{"compound": "FeAl2Br8", "space_group": "No. 12", "method": "r2SCAN+U+rVV10", "volumetric mass density [g/cm3]": 3.75, "ΔE vs. competing phases [meV atom⁻¹]": 4}
{"compound": "NdTi5Sb", "space_group": "No. 139", "method": "r²SCAN", "formation energy [eV per atom]": -0.35}
{"compound": "Ca2Ag2SiO5", "space_group": "No. 5", "method": "r²SCAN", "magnetization M [μB/atom]": 0.00}
{"compound": "LiCoNi2", "space_group": "No. 225", "method": "r²SCAN", "volumetric mass density [g/cm3]": 7.04, "cohesive energy [eV per atom]": 3.79, "DOS at the Fermi level [per eV per atom]": 1.596}
{"compound": "Ru2CrGa", "space_group": "No. 225", "system": "double counting: fixed, kelvin: 600", "method": "PBEsol+DMFT at 600 K with a fixed double counting", "magnetic-ion contribution to the states at the poorer edge of the DMFT gap (0 if there is no gap or a wide band sets it) [%]": 0.00}
{"compound": "hafnium nitride", "space_group": "No. 194", "system": "(10-12) surface plane", "method": "r²SCAN", "WF [eV]": 3.59, "measured": "HfN (Fm-3m): work function = 3.7 eV"}
{"compound": "FeVO(PO4)", "space_group": "No. 15", "method": "r2SCAN+U", "calculated E_gap [eV]": 0.88}
{"compound": "Sr2ScO3Cl", "space_group": "No. 129", "method": "r2SCAN+rVV10", "magnetization M [μB/atom]": 0.00}
{"compound": "CuGaSi2N4", "space_group": "No. 82", "method": "r²SCAN", "cell volume per atom [Å³ per atom]": 10.0}
{"compound": "antipolar orthorhombic zirconia", "method": "HSE06", "calculated E_g^dir [eV]": 5.52, "measured": "ZrO2 (monoclinic, P21/c): smallest direct gap = 5.3 eV (electron energy loss spectroscopy)"}
{"compound": "Sr3SnOS4", "space_group": "No. 36", "method": "r²SCAN", "magnetization M [μB/atom]": 0.00}
{"compound": "GaMo3O6", "space_group": "No. 148", "method": "r²SCAN", "cell volume per atom [Å³ per atom]": 11.9}
{"compound": "Nb2Te5", "space_group": "No. 164", "method": "r2SCAN+rVV10", "magnetization M [μB/atom]": 0.00}
{"compound": "PdCrSe3", "space_group": "No. 162", "method": "HSE06+D3", "remark": "the magnetic order is undecided", "largest atomic magnetic moment [μ_B]": 2.88, "net magnetization [T]": 0.00, "energy change from FM to the most stable non-FM ordering [meV per magnetic atom]": -8}
{"compound": "Ta2Mn3Ge", "space_group": "No. 164", "method": "r²SCAN", "cell volume per atom [Å³ per atom]": 13.4}
{"compound": "ordered Ba0.5Sr0.5AgBi", "space_group": "No. 58", "system": "(111) surface plane", "method": "r2SCAN+rVV10", "γ_surf [J/m2]": 0.68}
{"compound": "PbIn4Te3", "space_group": "No. 140", "method": "r2SCAN+rVV10", "shear modulus [GPa]": 17, "Young's modulus E [GPa]": 43}
{"compound": "Cd3CoCr8S16", "space_group": "No. 186", "method": "r²SCAN", "largest atomic magnetic moment [μ_B]": 2.81, "net magnetization [T]": 0.46, "energy change from FM to the most stable non-FM ordering [meV per magnetic atom]": -49}
{"compound": "ordered Na0.5Li1.5HgO2", "space_group": "No. 21", "method": "r²SCAN", "cell volume per atom [Å³ per atom]": 15.7}
{"compound": "Ba5AuSb3", "space_group": "No. 193", "method": "r²SCAN", "volumetric mass density [g/cm3]": 5.83, "ΔE vs. competing phases [meV atom⁻¹]": -4, "cohesive energy [eV per atom]": 3.60}
{"compound": "cubic Laves phase HoRh2", "method": "r²SCAN", "B_0 [GPa]": 173}
{"compound": "ordered Sc0.2Ga0.8N", "space_group": "No. 156", "method": "r²SCAN", "remark": "the magnetic order is undecided", "magnetization M [μB/atom]": 0.00}
{"compound": "CoPd2F6", "space_group": "No. 136", "method": "r2SCAN+U", "largest atomic magnetic moment [μ_B]": 2.61, "net magnetization [T]": 0.00, "energy change from FM to the most stable non-FM ordering [meV per magnetic atom]": -56}
{"compound": "selenium monoxide", "space_group": "No. 40", "method": "r2SCAN+rVV10", "cell volume per atom [Å³ per atom]": 17.6}